DFT results

Calculations on β-La with WC yield a density of states within about 0.4 eV of the Fermi energy of 1.705 states/eV per atom. With DFT-PBE, we obtain for a (10-10)-oriented CdS surface (P6_3mc) (7.3 Å slab) an E_vac − E_CBM of 4.46 eV. In the lab, CdS (wurtzite, P63mc) shows an electron affinity of 4.73 eV. With DFT-r2SCAN, we obtain for a (110)-oriented FeMn surface (Pm-3m) (5.9 Å slab) a WF of 4.48 eV. Calculations on gold replacing palladium in Pd2Al3 (C2/m) (-1.5% biaxial strain in the (11-20) plane, 1/12 doping) with DFT-PBEsol yield a substitutional energy of 0.83 eV. With DFT-PBEsol, we obtain for germanium replacing indium in InGaAlP3 (P3m1) (substituted fraction x = 1/4) a computed maximum gap around the Fermi energy of 0.920 eV and a computed HOMO-LUMO energy gap ΔEHL of 0.000 eV. Calculations on a (110)-oriented Cs2NaFeF6 surface (Fm-3m) (9.2 Å slab) with DFT-PBEsol yield an E_surf of 0.37 J/m². Calculations on Fe3Co2Ni (Cmmm) with DFT-PBE yield a density of states within about 0.2 eV of the Fermi energy of 0.982 states/eV per atom, a spin polarisation near the Fermi level of -71.90 % and a maximum spin magnetic moment on a single atom of 2.736 μB. With HSE06@PBE, we obtain for a (110)-oriented anatase-type ZrO2 surface (I4_1/amd) (4.2 Å slab) a computed band-gap energy of 4.72 eV. Experiment gives bulk ZrO2 (P21/c) a band gap of 5.5 eV. Calculations on Al4AsP3 (P-43m) with DFT-PBEsol yield a directionally averaged hole effective mass (harmonic mean) of 0.310 m₀, a modulus of rigidity (Hill average) of 43.86 GPa, a Hill-averaged Young's modulus of 111.9 GPa, a highest Γ-point phonon frequency of the simulation cell of 423.8 cm⁻¹, a formation energy referenced to the F-43m phases of AlAs and AlP of 5.158 meV atom⁻¹ and a Hill-averaged Poisson ratio of 0.276. With SevenNet-l3i5 (machine-learned potential), we obtain for a (10-10)-oriented wurtzite CdSe surface (P6_3mc) (14.9 Å slab) an E_surf of 0.24 J/m². With DFT (LDA), we obtain for the (100) surface of SrAg2As2 (P4/nmm) (4.4 Å film) a density of states within about 0.2 eV of the Fermi energy of 0.495 states/eV per atom. Calculations on Pb2MoWO8 (I-4) with DFT-HSE06 (remark: doubtful: it includes the strain energy of another functional's geometry) yield a formation energy referenced to the I41/a phases of PbWO4 and PbMoO4 of 0.205 meV atom⁻¹. With HSE06@PBE, we obtain for a sheet of MoSSe (C2/m) (thickness 1 layer) an ionisation energy of 5.68 eV. Calculations on chlorine replacing carbon in TaNbCN (R3m) (substituted fraction x = 1/7) with PET-MAD-S 1.6 (machine-learned potential) yield a substitutional energy of 2.68 eV. Calculations on bismuth replacing germanium (next to 4 Si) in SiGe (P3m1) (substituted fraction x = 1/16) with DFT-PBE yield an a of 4.007 Å, a cell length c of 13.03 Å, a doped-site bond distance d_avg, averaged over the 4 nearest neighbours of 2.670 Å and a ΔV_atom/V_atom of 2.648 %. Calculations on FeCu (P4/mmm) with SevenNet-l3i5 (machine-learned potential) yield a volume per atom of 11.9 Å3/atom. Calculations on a sheet of PbFBr (P4/nmm) (2-layer-thick film) with HSE06@PBE yield a computed direct gap Eg,dir of 3.704 eV. Calculations on Zn substituting for Sb (site 5 of 5) in BiSb5Se3Te6 (P1) (1 in 10) with optB86b-vdW (remark: doubtful: it includes the strain energy of another functional's geometry) yield a substitutional energy of 0.28 eV. Calculations on N substituting for O (site 3 of 3) in GeSn3O8 (Immm) (1 in 16) with DFT-PBE yield a substitutional energy of 4.34 eV. Calculations on the (11-20) surface of Al2CS (R-3m) (6.4 Å film) with DFT-PBEsol (remark: doubtful: it includes the strain energy of another functional's geometry) yield an E_surf of 1.65 J/m². With DFT-PBEsol, we obtain for rutile SnO2 (P4_2/mnm) a volume per atom of 12.1 Å3/atom. In experiments on SnO2 (P42/mnm), the volume is 11.91 Å³/atom (diffraction). With DFT-PBE, we obtain for Cl substituting for Se (site 3 of 4) in W3MoSe8 (Pmm2) (1 in 16) a computed maximum gap around the Fermi energy of 0.704 eV and a computed HOMO-LUMO energy gap ΔEHL of 0.000 eV. Calculations on a (11-20)-oriented K4BePAs surface (R3m) (11.3 Å slab) with DFT-HSE06 yield a computed band-gap energy of 1.07 eV. With DFT-PBE, we obtain for a neutral C vacancy in VNbC2 (R-3m) (28-atom cell) an average outward displacement of the defect's nearest neighbors of 0.129 Å and a largest displacement of a host atom of 0.170 Å. With DFT-PBEsol, we obtain for YGa2ScN4 (P3m1) a computed band-gap energy of 1.90 eV. With HSE06@PBE, we obtain for a (11-20)-oriented Sn2GeSeTe2 surface (P3m1) (8.5 Å slab) a computed direct gap Eg,dir of 1.016 eV. With DFT-PBEsol, we obtain for Li3GaAl2O6 (C2/m) a minimum nearest-neighbour distance of 1.913 Å. Calculations on a sheet of TiSnS4 (C2/m) (2-layer-thick film) with DFT (LDA) (remark: doubtful) yield a density of states within about 0.2 eV of the Fermi energy of 0.223 states/eV per atom. Calculations on antimony replacing beryllium in β-quartz BeF2 (substituted fraction x = 1/9) with DFT-PBEsol yield a cell spin magnetic moment of 1 μB. Calculations on a sheet of CdMgCl4 (C2/m) (thickness 1 layer) with PBE+D3(BJ) yield an E_vac − E_CBM of 3.70 eV. Calculations on a sheet of alpha-SnO (P4/nmm) (2 layers) with vdW-DF-cx yield an ionisation energy of 4.38 eV. Experiment gives SnO (P4/nmm) an ionisation energy of 4.65 eV (film, p-type, measured in air, photoelectron spectroscopy in air). With DFT-PBE, we obtain for WO3 (P-1) an a of 7.625 Å, a b lattice parameter of 7.649 Å and a cell length c of 7.819 Å.